LaAsTe in Pnma, No. 62
functional: the study of doping limits (r2SCAN, against HSE06's band edges)
n-type doping limit below the conduction band minimum: -0.71 eV
p-type Fermi-level pinning energy above the valence-band maximum: -0.37 eV
lesser of the p-type doping limit above EV and the n-type doping limit below EC: -0.71 eV

ordered ScMg₀.₅Hg₀.₅ in Fm3̄m, No. 225
functional: r2SCAN
remark: the magnetic order is undecided
maximum local moment m_max: 0.19 Bohr magnetons
magnetization: 0.00 T
magnitude of the spin polarization at the Fermi level: 0.00 %
magnetic energy difference ΔE = E_other − EFM (lowest-energy other order): -2 meV per magnetic atom

Zn₈PdSc₁₅O₃₂ in C2/m, No. 12
functional: r2SCAN
remark: the magnetic order is undecided
net spin moment: 0.0 μB/atom

Mg₃Se₂S in Cc, No. 9, point defect Pd_Mg
functional: r2SCAN+rVV10, against HSE06's band edges
defect donor level below the conduction band edge: 3.07 eV
acceptor level above the VBM: 2.25 eV
distance of the deepest charge transition level from the closer band edge: 1.60 eV

GaAl2P3 in Cc
functional: the study of doping limits (r2SCAN, against HSE06's band edges)
n-type doping limit below the conduction band minimum: -0.58 eV
p-type Fermi-level pinning energy above the valence-band maximum: -0.19 eV
lesser of the p-type doping limit above EV and the n-type doping limit below EC: -0.58 eV

Hf₂GaC in P6₃/mmc, No. 194, neutral point defect Vac_Ga, gallium-rich environment
functional: r2SCAN
formation enthalpy: 2.9 eV

Ho₅Tl₄ in P6₃/mcm, No. 193, (303̄4)-oriented surface
functional: PBEsol
γ_surf: 1.1 J m-2

MgAl₁₀O₁₆ in R3m, No. 160, (101̄4)-oriented surface
functional: r2SCAN+rVV10
remark: may be polar
γ_surf: 2.1 J m-2

ordered Mg₀.₇₅Zn₀.₂₅Te in P4̄3m, No. 215
functional: DD-r2SCANH with spin-orbit coupling
calculated band-gap energy: 3.1 eV

Gd₃Al₅O₁₂ in Ia3̄d, No. 230
functional: BEEF-vdW
net spin moment: 0.0 μB/atom

TbTh₃ in Pm3̄m, No. 221, (100)-oriented surface
functional: r2SCAN
γ_surf: 1.1 J m-2

chalcopyrite MgSnAs₂ in I4̄2d, No. 122
functional: the study of doping limits (r2SCAN, against HSE06's band edges)
n-type doping limit below the conduction band minimum: -0.32 eV
p-type Fermi-level pinning energy above the valence-band maximum: 0.36 eV
max(n-type doping limit below CBM, p-type doping limit above VBM): 0.36 eV

Sr₂Cu₂CoO₂Se₂ in I4/mmm, No. 139
functional: r2SCAN+rVV10
formation energy per atom: -1.6 eV/atom

Th₂Se₅ in Pbcn, No. 60
functional: r2SCAN
volume: 25 Å³/atom
lab value: volume 24.07 Å³/atom (diffraction)

Pb₈Ge₇VF₄₈ in P1̄, No. 2
functional: r2SCAN
remark: the magnetic order is undecided
net spin moment: 0.0 μB/atom

Cs2Zn3S4 in Ibam
functional: r2SCAN+rVV10
K0: 36 GPa

Fe₅Pt₆Ge in Immm, No. 71, (100)-oriented surface
functional: r2SCAN
γ_surf: 2.0 J m-2

paralstonite Ba₀.₅Ca₀.₅CO₃
functional: r2SCAN
net spin moment: 0.0 μB/atom

AlTaO4 in C2/m
functional: DD-RSH-CAM with spin-orbit coupling
calculated lowest direct band-to-band transition energy minus band gap in DD-RSH-CAM: 0.34 eV

Sc₇CrV₈O₃₂ in C2, No. 5
functional: HSE06
calculated band-gap energy: 3.5 eV

SrHfP₂ in R3̄m, No. 166
functional: r2SCAN
formation energy per atom: -1.4 eV/atom

Ag₃V₄O₁₂ in P2/c, No. 13
functional: r2SCAN+U
mass per unit volume: 4.34 g cm⁻³
signed distance to the hull of all other phases (positive above): 26 meV atom⁻¹

orthorhombic La₂Ti₂O₇ in Cmc2₁, No. 36, (100)-oriented surface
functional: r2SCAN
remark: on (100), next to La and O
energy barrier for dissociating gaseous H₂ on the surface (r²SCAN): 0.326 eV
r2SCAN H₂* dissociation barrier: 0.44 eV
ETS for H₂ dissociation in r2SCAN: 0.33 eV
E_ads(dissociated H₂, adjacent fragments, r2SCAN): 0.28 eV

fluoborite (Mg₃(BO₃)F₃)
functional: r2SCAN+U, scaled to measurement
Eem(Mn²⁺) from r²SCAN+U: 1.85 eV

CaGeO₃ perovskite in Pnma, No. 62, point defect Brᵢ
functional: r2SCAN, against HSE06's band edges
defect donor level below the conduction band edge: 0.51 eV
acceptor level above the VBM: 3.37 eV
distance of the deepest charge transition level from the closer band edge: 1.50 eV

GeS2F12 in Pnnm
functional: r2SCAN+rVV10
volume: 14 Å³/atom

AgNb₂Te₄ in Pm, No. 6
functional: r2SCAN+rVV10
surface energy γ of the lowest-energy face in its most stable termination: 0.60 J m-2

BeZnGe₂Sb₄ in I4̄2m, No. 121
functional: HSEsol
formation energy per atom: 0.0 eV/atom

Ba₃Al₂P₄ in Pnma, No. 62
functional: HSE06
calculated minimum direct band gap: 2.00 eV
calculated Eg^SOC: 2.00 eV

Y₂O₂Se in P3̄m1, No. 164
functional: optB86b-vdW
net spin moment: 0.0 μB/atom

MnGe₂Se₄ in C2/m, No. 12
functional: r2SCAN+rVV10
mass per unit volume: 4.96 g cm⁻³
signed distance to the hull of all other phases (positive above): 20 meV atom⁻¹
cohesive energy: 3.64 eV/atom

CuZnGaS₃ in I4̄2d, No. 122
functional: r2SCAN+rVV10
formation energy per atom: -0.8 eV/atom